CaPtZn [Cmcm] | r²SCAN | atomic volume 19.8 Å³ per atom
Ag₂GeTeS₂ [Imm2], neutral vacant Te site (Va_Te), Te-rich | r²SCAN+rVV10 | energy of formation 1.96 eV
Ag₂HgSiSe₄ [I4̄], (1 0 2) slab, atoms: as cut | r²SCAN+rVV10 | ionisation potential from a semi-local functional 5.59 eV | electron affinity (semilocal DFT) 4.80 eV
sodalite-type Cd₄Al₆O₁₂Te | r²SCAN | bulk modulus 107 GPa
LaIrIn₂ [Cmcm], (0 1 0) slab | RPBE | O adsorption energy (RPBE) -1.426 eV
Bi₃AlO₆ [Cmc2₁] | HSE06 | smallest vertical energy difference, up to 5 eV, between the electron band and the next band near the conduction band edge in HSE06 0.30 eV
Ca₃Pt₄Al₇ [C2/m], (0 0 1) slab | RPBE | non-dissociative N₂ adsorption energy with the RPBE functional -0.10 eV
SbB₃O₆ [C2] | DD-r²SCANH with spin-orbit coupling | smallest vertical gap relative to the band gap Eg, both from DD-r2SCANH 0.54 eV
ScCuZn [Amm2] | RPBE | H adsorption energy (RPBE) -0.694 eV | RPBE-calculated adsorption energy E_ads for CO -1.71 eV | H adsorption energy minus CO adsorption energy (RPBE) 1.02 eV
BaPd2Ge [Pmmn] | r²SCAN | D_calc 7.43 g/cm3 | E_compound − E_competing phases 23 meV/atom | cohesive energy of the solid 4.24 eV/atom | DOS at EF 0.38 per eV per atom
α′-FeCo, (1 0 0) slab | RPBE | surface energy 2.31 J/m²
Er₅Sc₂Pd₂Te₂ [Imm2] | r²SCAN (remark: 4f moments left out) | magnetic moment 0.00 μB/atom
MgZn2(AsO4)2 [P21/c], (011) surface | r²SCAN | IP 7.73 eV
Ti₂AlO [P6₃/mmc], neutral vacant O site (Va_O), O-rich | r²SCAN | energy of formation 5.58 eV
magnesium bismuthate [P4₂/mnm] | r²SCAN | computed VBM–CBM gap 0.10 eV; vs observed: optical gap = 1.61 eV (diffuse reflectance)
TaPd6Ag [P4/mmm] | r²SCAN | atomic volume 15.4 Å³ per atom
Ga2Te5 [I4/m] | r²SCAN+rVV10 | G 21 GPa | modulus of elasticity 49 GPa
magnesium tungstate [C2/m] | r²SCAN | atomic volume 13.4 Å³ per atom; vs observed: MgWO4 (P2/c): volume = 10.98 Å³/atom (diffraction)
Li₂MgTiO₄ [I4̄2m] | HSE06 | magnetic moment 0.00 μB/atom
Bi₃Ga₅O₁₂ [Ia3̄d], Na interstitial (Naᵢ) | the study of a defect in HSE06 (with r²SCAN's lattice and size correction) | depth of the defect donor level from the conduction band edge (HSE06 hybrid functional) 0.98 eV | acceptor transition level of the defect above the valence band maximum (HSE06) 3.43 eV | HSE06 energy separation between the deepest defect level and the nearest band edge 0.98 eV
HgZn3Te4 [I-42m], (110) surface | r²SCAN | surface energy 0.27 J/m²
Zr₅Si₄ [P2₁/c], (1 0 0) slab | r²SCAN | work function Φ 4.91 eV
Ag₃AsSe₃ [R3c] | HSE06 | computed VBM–CBM gap 1.33 eV
Cu₃VTe₃Se [R3m] | HSE06 | computed smallest direct band-gap energy Eg,dir 1.52 eV | D_calc 5.68 g/cm3 | E_compound − E_competing phases 51 meV/atom